[DFT (LDA)] ZrMoS4 [#8]: V/N = 18.2 A^3/atom
[WC] Y3PtZn2 [#123]: V/N = 21.3 A^3/atom
[PET-OMAD-S (machine-learned potential)] AgGaCl3Br [#1], -1% strain applied along the [100] axis: V/N = 29.5 A^3/atom
[HSE12] InGa3AsP3 [#160]: V/N = 22.2 A^3/atom
[DFT (PBEsol)] MgCdSSe [P3m1], +2% biaxial strain in the (0001) plane: V/N = 25.9 A^3/atom
[PET-OMat-S (machine-learned potential)] Rb2LuBiS4 [#10], under 4 GPa pressure: V/N = 25.8 A^3/atom
[vdW-DF-cx] Ag3Sb [#59], (010) plane strained biaxially by +2.25%: V/N = 19.6 A^3/atom; vs expt.: unstrained Ag3Sb (Pmmn): volume = 19.03 Å³/atom (diffraction)
[rVV10] BSeCl [Amm2], +1% uniaxial strain along [010]: V/N = 24.2 A^3/atom